Simulation summary

Compound; Symmetry; Functional; Volume [Å³/atom]; experiment
Cs3HfF7; Cm; r2SCAN meta-GGA; 21.2; -
frankdicksonite (BaF2); -; r2SCAN meta-GGA; 19.8; volume = 19.86 Å³/atom (diffraction)
Sc4Au3Sn; R-3m; r2SCAN meta-GGA; 20.4; -
RuSb2Te; Immm; r2SCAN+rVV10; 25.2; -